{"formula": "monoclinic thionyl chloride", "sg": "P21/c", "case": "at 1 GPa", "xc": "rev-vdW-DF2", "a [Å]": 8.528, "cell length b [Å]": 5.643, "cell parameter along the c axis [Å]": 7.267, "density [g/cc]": 2.293, "mean nearest-neighbour distance [Å]": 1.791}
{"formula": "A15 Nb3Ir", "case": "biaxially strained by +1.2% in the (111) plane", "measured": "unstrained Nb3Ir (A15, Pm-3n): a = 5.133 Å; unstrained Nb3Ir (Pm-3n): density 11.52 g/cm³", "xc": "r2SCAN meta-GGA", "a [Å]": 5.168, "density [g/cc]": 11.34, "mean nearest-neighbour distance [Å]": 2.655, "shortest Nb–X distance (X in the first shell) [Å]": 2.584, "maximum first-shell Nb–neighbour separation r_max [Å]": 3.182, "strain along the (111) plane normal [%]": -1.189}
{"formula": "tetragonal ordered Ge0.125Si0.875", "sg": "I-42m", "xc": "r2SCAN meta-GGA", "a [Å]": 5.465, "cell parameter along the c axis [Å]": 10.93, "density [g/cc]": 2.739, "mean nearest-neighbour distance [Å]": 2.359}
{"formula": "tetragonal ErZrBi", "sg": "P4/nmm", "case": "at 4.5 GPa", "xc": "GGA-PBEsol", "a [Å]": 4.314, "cell parameter along the c axis [Å]": 8.015, "density [g/cc]": 10.41, "mean nearest-neighbour distance [Å]": 3.070, "shortest Er–X distance (X in the first shell) [Å]": 3.094, "maximum first-shell Er–neighbour separation r_max [Å]": 3.456}
{"formula": "O1-NiO2", "sg": "P-3m1", "xc": "HSE06+D3", "a [Å]": 2.761, "density [g/cc]": 4.978, "mean nearest-neighbour distance [Å]": 1.846, "shortest Ni–X distance (X in the first shell) [Å]": 1.846, "maximum first-shell Ni–neighbour separation r_max [Å]": 1.846}
{"formula": "monoclinic ordered Hf0.5Ti0.5CoB3", "sg": "C2/m", "xc": "r2SCAN meta-GGA", "a [Å]": 17.60, "cell length b [Å]": 3.218, "cell parameter along the c axis [Å]": 6.103, "density [g/cc]": 7.864, "mean nearest-neighbour distance [Å]": 1.931, "conventional unit cell angle β [deg]": 90.01}
{"formula": "Lu2NbVO8", "sg": "C2", "xc": "GGA-PBEsol", "a [Å]": 7.058, "cell length b [Å]": 10.84, "cell parameter along the c axis [Å]": 5.007, "density [g/cc]": 7.463, "mean nearest-neighbour distance [Å]": 1.876, "conventional unit cell angle β [deg]": 133.8}
{"formula": "cubic CaMgAl4", "sg": "F-43m", "xc": "GGA-PBEsol", "a [Å]": 7.807, "density [g/cc]": 2.405, "mean nearest-neighbour distance [Å]": 2.918}
{"formula": "rhombohedral H6SeSBr2", "sg": "R3m", "case": "biaxially strained by -0.5% in the (0001) plane", "xc": "HSE06+D3", "a [Å]": 5.526, "cell parameter along the c axis [Å]": 18.73, "density [g/cc]": 2.785, "mean nearest-neighbour distance [Å]": 1.607, "shortest Br–X distance (X in the first shell) [Å]": 2.226, "maximum first-shell Br–neighbour separation r_max [Å]": 2.265}
{"formula": "orthorhombic W2CoAg", "sg": "Pmm2", "case": "at 4 GPa", "xc": "r2SCAN meta-GGA", "a [Å]": 2.687, "cell length b [Å]": 4.390, "cell parameter along the c axis [Å]": 4.869, "density [g/cc]": 15.45, "mean nearest-neighbour distance [Å]": 2.672, "shortest Ag–X distance (X in the first shell) [Å]": 2.666}
{"formula": "tetragonal WCo3Si5", "sg": "I-4m2", "case": "biaxially strained by +0.8% in the (001) plane", "xc": "r2SCAN meta-GGA", "a [Å]": 3.836, "cell parameter along the c axis [Å]": 16.20, "density [g/cc]": 6.980, "mean nearest-neighbour distance [Å]": 2.331, "shortest W–X distance (X in the first shell) [Å]": 2.348, "maximum first-shell W–neighbour separation r_max [Å]": 2.348}
{"formula": "cubic perovskite BaFeO3", "measured": "a = 3.97 Å (cubic perovskite, powder); BaFeO3 (perovskite type): density 6.303 g/cm³ (X-ray cell volume)", "xc": "r2SCAN meta-GGA", "a [Å]": 3.941, "density [g/cc]": 6.542, "mean nearest-neighbour distance [Å]": 2.134, "shortest Fe–X distance (X in the first shell) [Å]": 1.971, "maximum first-shell Fe–neighbour separation r_max [Å]": 1.971}